DFT results

hexagonal V14Ge7C8 in P-6m2 / DFT-r2SCAN / enthalpy of formation -0.51 eV/atom
Ag2GeO3 in Pbcm / DFT-r2SCAN / enthalpy of formation -0.96 eV/atom
tetragonal FeNi8Ga3 in P4/mmm / DFT-r2SCAN / density 9.04 g cm⁻³ / energy above the convex hull of competing phases 26 meV atom⁻¹ / cohesive energy 4.46 eV/atom / density of states at the Fermi level 0.53 per eV per atom
tetragonal TiTaCo in I4mm, (102) face / DFT-PBEsol / surface formation energy 2.58 J m⁻²
tetragonal SrMgCl4 in I4_1/a / DFT-r2SCAN / enthalpy of formation -2.48 eV/atom
cubic Sc10Nb6C15 in Im-3m, H interstitial (H_i) / DFT-r2SCAN / binding energy of an extra hydrogen atom to the host lattice 1.49 eV / effective volume of one added hydrogen atom -1.1 Å^3 / difference in total cell magnetic moment (with minus without one interstitial H atom) -0.62 μB
orthorhombic Be2AlPN4 in Pmn2_1 / r²SCAN+rVV10 / density 3.28 g cm⁻³ / cohesive energy 5.64 eV/atom
H2BPO5 in P1 / DFT-HSE06 / computed Eg 8.64 eV
tetragonal Ta2TcB2 in P4/mbm / DFT-r2SCAN / computed Eg 0.00 eV
NaMg7Hg23BS32 in Cm / HSEsol / enthalpy of formation -0.56 eV/atom
orthorhombic Hf3ZrSi2 in Cmmm / DFT-r2SCAN / density 10.08 g cm⁻³ / energy above the convex hull of competing phases 3 meV atom⁻¹ / cohesive energy 6.48 eV/atom / density of states at the Fermi level 0.40 per eV per atom
Zr36Ni11PbN12 in Pmm2, (001) surface, no spin / DFT-r2SCAN / surface formation energy 2.09 J m⁻²
LiCa3PtO6 in R-3c / DFT-r2SCAN / density 5.27 g cm⁻³ / cohesive energy 5.08 eV/atom / density of states at the Fermi level 0.376 per eV per atom
Be11Al2Si11P24 in P1, no spin / LAK / enthalpy of formation -0.45 eV/atom
monoclinic Sr9Y2Bi2Se9 in C2/m / DFT-HSE06 / computed Eg 1.62 eV
LiGaO2 in I41/amd, (101) surface / DFT-r2SCAN / surface formation energy 0.92 J m⁻²
Ni5AlGe3 in P63/mcm, (11-22) surface, no spin / DFT-r2SCAN / surface formation energy 0.99 J m⁻²
orthorhombic Co2NiSn6 in Immm / DFT-r2SCAN / density 8.42 g cm⁻³ / energy above the convex hull of competing phases 27 meV atom⁻¹ / cohesive energy 3.76 eV/atom / density of states at the Fermi level 0.30 per eV per atom
Li2Ca6Mg3ZrS12 in Cm, (010) surface / r²SCAN+rVV10 / surface formation energy 0.85 J m⁻²
Zr3Si2 in P4/mbm / DFT (LDA) / volume per atom 17.8 Å³ per atom
cubic Ni3AuN in Pm-3m / OFR2 / computed Eg 0.00 eV
fcc La / DFT-PBEsol / volume per atom 33.6 Å³ per atom [lab value: volume 37.13 Å³/atom (diffraction)]
triclinic Cs6NaPb5Br18 in P-1, (210) face / r²SCAN+rVV10 / surface formation energy 0.24 J m⁻²
TiTa3Si2 in Cmmm, (111) surface / DFT-PBEsol / surface formation energy 2.70 J m⁻²